compound, symmetry, case, observed, method, remark, atomic volume [Å³ per atom]
Y₂CuAu, Fm3̄m, -, -, HSE06 hybrid DFT, -, 22.3
In₂GaAlAs₃P, Cm, -, -, r2SCAN meta-GGA, -, 24.8
SrMgGa2, R3m, -, -, optPBE-vdW, -, 26.8
CsRbLiGaH₆, P3m1, -, -, r2SCAN+SOC, -, 15.4
CdHgTe₂, Pmc2₁, -, -, DFT (PBEsol), -, 34.4
HgZn₄Te₅, Imm2, -, -, SG4, -, 29.1
Sc₃AlN₄, I4/mmm, -0.5% biaxial strain in the (001) plane, -, r2SCAN meta-GGA, -, 10.7
In₄N₂PSb, P3m1, -2% biaxial strain in the (0001) plane, -, HSE06 hybrid DFT, -, 21.4
MgPd2Cu, P4/mmm, -, -, HSE12s, -, 14.5
Na₂YBiTe₃Se, Pm, -, -, r2SCAN+D3(BJ)-ATM, -, 30.3
ScInZnSe₃, Cmcm, +2% biaxial strain in the (010) plane, -, PET-OMAD-S (machine-learned potential), -, 24.0
MgP2, I4122, -, -, DFT (PBEsol), -, 21.1
CdAlSbSe, R3m, -3.6% biaxial strain in the (0001) plane, -, r2SCAN meta-GGA, -, 27.6
epsilon-Ti₂N, -, -, volume 12.37 Å³/atom (diffraction), SG4, -, 12.0
Zr2MoAu, P4/mmm, -, -, WC, -, 18.7
In₃AlP₃Sb, Pmm2, -, -, optB88-vdW, -, 27.6
CaRu₂GeP, I4mm, -, -, SCAN, -, 16.8
BaNa₂Y, P4/mmm, -, -, r2SCAN meta-GGA, -, 40.9
AsFCl₂, Cm, at 1.5 GPa, -, r2SCAN+D3(BJ), doubtful: it relaxed to a cell whose proportions differ from the given one's by over 8%, 22.8
RhCo₃Al₄, P4/mmm, -, -, mBEEF, -, 11.6
Ni5ZnAl2, Cmmm, -, -, r2SCAN meta-GGA, -, 11.3
LiYAuIn, F4̄3m, -, -, MACE-MPA-0 (machine-learned potential), -, 20.3
In₄GaP₅, I4̄, -4.5% uniaxial strain along [100], -, DFT-LDA, -, 23.4
LaTiNO₂, I2₁2₁2₁, -, -, MACE-MPA-0 (machine-learned potential), -, 12.5
CaPtN, P42/mmc, -, -, r2SCAN meta-GGA, -, 16.8
3R-NbSe₂, R3m, +0.5% biaxial strain in the (0001) plane, unstrained NbSe2 (R3m): volume 21.62 Å³/atom (diffraction), rVV10, -, 23.0
Ba₅SSe₄, Immm, -, -, r2SCAN meta-GGA, -, 36.0
LiZnP, F4̄3m, -1% biaxial strain in the (111) plane, unstrained LiZnP (F-43m): volume 16.08 Å³/atom (diffraction), SevenNet-l3i5 (machine-learned potential), -, 15.7
Mo, P6/mmm, -, Mo (Im-3m): volume 15.57 Å³/atom (diffraction), HSE06 hybrid DFT, -, 15.7
GaZn5, P-3m1, -, -, vdW-DF3-opt2, -, 15.1
RhPdO₂ delafossite, -, -, -, HSE06 hybrid DFT, -, 11.9
B2 TiRu, Pm-3m, -, volume 14.42 Å³/atom (diffraction), DFT-LDA, -, 13.8